C13SbN2H11Br2 (Cm): theory against experiment

### Volume
| source | value | notes |
|---|---|---|
| PET-MAD-S 1.6 (machine-learned potential) | 13.19 Å³/atom | calculated |
| DFT-r2SCAN | 13.05 Å³/atom | calculated |
| r²SCAN+rVV10 | 11.96 Å³/atom | calculated |
| DFT-HSE06 | 14.9 Å³/atom | calculated |
| BEEF-vdW | 13.68 Å³/atom | calculated |
| DFT-PBEsol | 13.2 Å³/atom | calculated |
| lab | 12.23 Å³/atom | 120 K, diffraction |